DFT results

UFe2P2 in I4/mmm; DFT-r2SCAN (remark: doubtful); volume 14.3 Å³ per atom
Ag2Te3(010) in Immm, 8.7-Å-thick slab; DFT-HSE06; density of states within about 0.2 eV of the Fermi level 0.245 states/eV per atom
Al5AuRu4(110) in P4/mmm, 8.6-Å-thick slab; DFT (LDA) (remark: doubtful: it includes the strain energy of another functional's geometry); surface energy 2.42 J/m²
Cu7Ag3(101) in P4/mmm, 5.6-Å-thick slab; DFT-PBEsol; surface energy 1.59 J/m²
MnB in I41/amd, point defect Ni_{Mn}, site fraction 1/16; r2SCAN+rVV10 (remark: doubtful: it includes the strain energy of another functional's geometry); substitution energy 0.76 eV
Ni2La2SrBaO8 in Amm2; PET-OMAD-S (machine-learned potential) (remark: doubtful: the cell and its end members may not have kept one structure); energy of mixing from SrLaNiO4 and BaLaNiO4 in the Cmcm structure 2.986 meV/atom
RbAuCdS2 in Pcca; DFT-HSE06; lattice constant a 13.93 Å; lattice constant b 5.789 Å; lattice constant c 7.098 Å [expt.: a = 13.93, b = 5.757, c = 6.742 Å (diffraction, on the paper's own axes)]
AlZn2Sr4Si5 in P-6m2, point defect Sr_{i}^{0}, 36-atom cell, chemical potentials of the pure elements; DFT-HSE06 (remark: doubtful: it includes the strain energy of another functional's geometry); formation energy 2.52 eV
RuB2 in Pmmn, point defect Lu_{Ru}, site fraction 1/8; PET-MAD-S 1.6 (machine-learned potential); substitution energy 1.92 eV
CaSn2S3 in I4/mmm, (110) surface, 8.6 Å film; DFT-HSE06; calculated smallest direct gap 1.187 eV
cinnabar-type HgSe; HSE06+D3(BJ); calculated widest gap near the Fermi level 1.544 eV; calculated gap between filled and empty levels 1.544 eV [expt.: HgSe (F-43m): band gap 0.0 eV (zero-gap material)]
CoFe2 in Fmmm; EAM (force field); volume 11.5 Å³ per atom
SnHgAgLiS3Te in P1; DFT (LDA); calculated band gap 0.25 eV
Ga2Co in P21/m, point defect Cd_{Ga} (11-fold site), site fraction 1/24; PET-OMAD-S (machine-learned potential); substitution energy 0.85 eV
Ga2Hg3ZnV2 in Fmmm; r2SCAN+SOC; volume 16.6 Å³ per atom
CdHg4SSe4 in Imm2, (010) surface, 6.5 Å film; HSE12s; calculated band gap 1.39 eV
GaNi2Ge2(100) in Pmmn, 8.0-Å-thick slab; DFT-PBEsol; work function 4.67 eV
Y6S3Te2Se4 in P1; r2SCAN+rVV10; hole mass (harmonic mean over directions) 0.989 m_e
MoTiC in I41md; PET-OMat-S (machine-learned potential); bulk modulus 198 GPa
γ-InSe in R3m, Ca substituting for In (site 1 of 2), 1 in 14; HSE06+D3(BJ); calculated widest gap near the Fermi level 0.917 eV; calculated gap between filled and empty levels 0.000 eV [expt.: undoped InSe (rhombohedral, R3m): band gap 1.32 eV (indirect)]
VNiNa2F7 in Imma, point defect Vac_{Na}^{0} (site 1 of 2), 44-atom cell, chemical potentials of the pure elements; r2SCAN+rVV10 (remark: not the ground state; doubtful: it includes the strain energy of another functional's geometry); formation energy 3.63 eV
InPt5, (010) slab, parent-cubic {110} orientation, with a thickness of about 8 Å; DFT-HSE06; density of states within about 0.2 eV of the Fermi level 0.674 states/eV per atom
In3Ir2Ti3(10-10) in P-62m, 6.3-Å-thick slab; BEEF-vdW (remark: doubtful: it includes the strain energy of another functional's geometry); surface energy 1.75 J/m²
BiTi2Hf2Sb(100) in I4mm, 5.9-Å-thick slab; DFT-r2SCAN; density of states within about 0.2 eV of the Fermi level 1.255 states/eV per atom